Calculated properties

In the lab, unstrained AlAs (zincblende, F-43m) shows a static permittivity of 10. Calculations on aluminum arsenide (-2% uniaxial deformation along [111]) with DFT (PBE) yield an ε(0) of 11.5.

With DFT-LDA, we obtain for Cu1 Mg1 O4 Pb2 [P4/mmm] an atomic volume of 15.0 Å³ per atom.

With DFT (r2SCAN), we obtain for a nanosheet of copper(II) fluoride (at the lattice parameters of AgF₂) an electron affinity (EA) of 6.86 eV.

With PW91, we obtain for zirconium silicate [P2₁] a hole eff. mass (directional harmonic avg.) of 1.742 mₑ.

Calculations on Cr3 O8 Sn1 [C2/m] with DFT-LDA (remark: doubtful: the average over energy may be far from the value at the Fermi level itself, and can even change the other way) yield a DOS spin polarization near EF of 86.38 %.

In experiments on B2O3 (P3121), the volume is 9.05 Å³/atom (diffraction). With PET-OMAD-S (machine-learned potential), we obtain for α-B2O3 [P3121] an atomic volume of 9.1 Å³ per atom.

With DFT (PBEsol), we obtain for Nb2TiVO8 [Cm] a ΔEf of -2.72 eV/atom.

With DFT (PBEsol), we obtain for C12 Hg1 Li1 [P6/mmm] a lowest zone-centre optic mode frequency (negative when imaginary) of 16.34 cm^-1.

With PBE+D3(BJ), we obtain for Mo1 S2 Te2 W1 [P6̄m2] (biaxially strained by +1.5% in the (0001) plane) a strain component in the direction normal to (0001) of -0.562 %.

Calculations on InAl3O6 [R-3] (R3 order with 12% unlike pairs) with MACE-MPA-0 (machine-learned potential) yield a K0 of 208 GPa.

Calculations on Tb2Tl2V2O7 [P-3m1] with PBE+U yield an atomic volume of 17.2 Å³ per atom.

Calculations on Mo1 O12 W3 [P4] (-2% uniaxial deformation along [001]) with DFT (PBE) (remark: doubtful) yield a hole eff. mass (directional harmonic avg.) of 2.613 mₑ.

With DFT-LDA, we obtain for Mo3 S4 Se4 Ti1 [Pmm2] (biaxially strained by +1% in the (010) plane) (remark: doubtful: the average over energy may be far from the value at the Fermi level itself, and can even change the other way) a N(E) within ~0.4 eV of EF of 0.342 states/eV per atom.

With revTPSS, we obtain for Hg2 S1 Te1 [P4/mmm] (pressure: 1 GPa) a N(E) within ~0.2 eV of EF of 0.425 states/eV per atom and a mean Fermi velocity ⟨vF⟩ of 6.928 10⁵ m/s.

Calculations on Ba2LaTaO6 [R-3] with DFT (PBEsol) yield a D_calc of 7.168 g/cm³, a mean nearest-neighbor separation of 2.181 angstrom, a lattice parameter a of 6.136 angstrom, a c lattice constant of 14.72 angstrom and an average of the 6 shortest interatomic distances from the La site of 2.369 angstrom.

Calculations on Y2InGaO6 [R3] (+3% shear strain between [1-100] and [0001]) with DFT (PBEsol) yield a mean nearest-neighbor separation of 2.073 angstrom, a shortest Y–X distance (X in the first shell) of 2.159 angstrom and a longest Y–X distance (X = first-shell neighbor) of 2.384 angstrom.